B3LYP run on Pb3Bi(PO4)3 [Cc] finished: atomic volume = 15.7 Å³ per atom
revTPSS run on CsCdAuS2 [Cmme] finished: atomic volume = 28.1 Å³ per atom [measured: volume = 27.93 Å³/atom (diffraction)]
PBE+D3 run on YNiC2 [Amm2] finished: speed of sound for longitudinal waves = 7.13 km s⁻¹, transverse sound speed c_T = 4.17 km s⁻¹, Debye temperature = 597 K [measured: YNiC2 (Cm): Debye temperature = 582 K (calorimetric, relaxation calorimetry)]
B3LYP run on tetrapotassium hexaniobate (K4Nb6O17) [Pna2_1] finished: E_form = -2.86 eV per atom
HLE17 run on ZnB12O14(OH)10 [P21/c], on the r2SCAN+rVV10 structure finished: computed direct band gap = 7.71 eV
HSE06+D3 run on barium manganese trioxide (BaMnO3) [P6_3mc] finished: computed direct band gap = 4.01 eV
RPBE run on CsCl-type ZrIr finished: total magnetic moment per atom = 0.00 μB/atom
r2SCANh run on rock salt potassium fluoride finished: E_form = -2.94 eV per atom [measured: formation enthalpy = -567.3 kJ/mol (298 K)]
AM05 run on α-BaZn2As2 [Pnma] finished: E_form = -0.67 eV per atom
DFT-LDA run on NdAlO3 [R-3c] finished: atomic volume = 10.2 Å³ per atom [measured: volume = 10.69 Å³/atom (diffraction)]
r2SCAN+rVV10, corrected for spin-orbit coupling run on Pb7Bi4Se13 [C2/m] finished: E_form = -0.46 eV per atom
r2SCAN+rVV10 run on L12 CrPt3 finished: cell length a = 3.880 Å [measured: a = 3.873 Å (diffraction)]